Calculated properties

| Crystal | Space group | Case | measured | Method | Remark | Result |
|---|---|---|---|---|---|---|
| Mg2NiZn3 | R-3m | - | - | HSE06 | - | B_0 82 GPa |
| C6HfSi5 | R3, No. 146 | - | - | BLYP | - | mean atomic volume 12 Å3/atom |
| Ti3TaNb2W3Al3 | Imm2 | +2% biaxial strain in the (001) plane | - | r²SCAN | - | unit-cell parameter a 4.616 Å; b-axis lattice constant 13.85 Å; unit-cell edge length c 6.247 Å; crystal density 9.506 g/cm^3; mean NN distance 2.783 Å; shortest center-to-vertex distance in the Ta coordination polyhedron 2.783 Å |
| AlAsGaIn2N3 | Cm, No. 8 | - | - | PET-MAD-S 1.6 (machine-learned potential) | without LO-TO splitting | top zone-centre optical mode 598 1/cm |
| NiSi2W | Cm, No. 8 | - | - | r²SCAN | - | calculated electronic band gap 0.0 eV |
| CuNiRuTa | I-4m2, No. 119 | - | - | r²SCAN | - | phonon resistivity ρ_ph perpendicular to c at T = 300 K 23.57 μΩ·cm; phonon-limited resistivity along the c axis at 300 K 11.71 μΩ·cm; λ_e-ph 0.359; electron mean free path at 300 K 6.601 nm |
| AuBaCa2La | P4/mmm, No. 123 | - | - | HSE06 | - | density of states within about 0.2 eV of the Fermi energy 0.839 states/eV per atom |
| AgAu4Sn | F-43m, No. 216 | - | - | HSE06 | - | calculated electronic band gap 0.0 eV |
| RbBa2SbO | P4/mmm | - | - | PBEsol | - | mean atomic volume 31 Å3/atom |
| CdHgMgTe3 | Cm, No. 8 | - | - | PBEsol | - | B_0 39 GPa |
| alpha-BeO | - | - | highest zone-centre phonon 1097 cm⁻¹ (bromellite, Raman) | PBEsol | without LO-TO splitting | top zone-centre optical mode 871 1/cm |
| HfInZr | P4/nmm, No. 129 | - | - | r2SCAN+SOC | - | density of states within about 0.2 eV of the Fermi energy 0.834 states/eV per atom |
| Hf4Fe | I4/m | at 6 GPa | - | PBEsol | - | frequency of the lowest Γ-point optical mode (negative values denote imaginary frequencies) 47.80 1/cm |
| In2SSn | I-42d, No. 122 | uniaxial strain ε = +1.5% along [110] | - | PET-OMat-S (machine-learned potential) | - | frequency of the lowest Γ-point optical mode (negative values denote imaginary frequencies) 32.99 1/cm |
| MgMoSe4 | P2/c, No. 13 | - | - | vdW-DF2 | - | mean atomic volume 26 Å3/atom |
| AgCuIn2S4 | I-4, No. 82 | - | - | PET-OMAD-S (machine-learned potential) | - | mean atomic volume 22 Å3/atom |
| CsNa2P | R3m | - | - | MACE-MPA-0 (machine-learned potential) | - | heat of formation -0.3 eV per atom |
| MgRh3Zr2 | P4/mmm, No. 123 | - | - | PET-OMat-S (machine-learned potential) | without LO-TO splitting | top zone-centre optical mode 312 1/cm |
| AgCoMg2Zn2 | C2/m, No. 12 | - | - | PBEsol | without LO-TO splitting | top zone-centre optical mode 306 1/cm |
| Co5Fe4 | I4/mmm, No. 139 | at the lattice parameters of Fe4Pd5 | - | r²SCAN | without LO-TO splitting | top zone-centre optical mode 185 1/cm |
| IrRu | R-3m | - | - | r²SCAN | - | crystal density 17.57 g/cm^3; mean NN distance 2.695 Å; unit-cell parameter a 2.695 Å; unit-cell edge length c 13.22 Å; mean bond length between the Ru site and its 12 nearest neighbours 2.696 Å |
| InN6Sc5 | P2/m, No. 10 | - | - | r²SCAN | - | calculated electronic band gap 0.9 eV |
| gupeiite (Fe3Si) | - | uniaxial strain ε = -2.4% along [001] | unstrained Fe3Si (Fm-3m): volume 11.34 Å³/atom (diffraction) | HISS | doubtful | mean atomic volume 12 Å3/atom |
| NbPdRh2 | P4/mmm, No. 123 | - | - | HSE06 | - | single-crystal elastic constant C13 200.7 GPa; single-crystal elastic constant C33 395.9 GPa; single-crystal elastic constant C44 159.6 GPa; isotropic Poisson ratio (VRH) 0.290; v_L (polycrystal) 6.123 km/s; S-wave velocity of the polycrystalline material 3.330 km/s |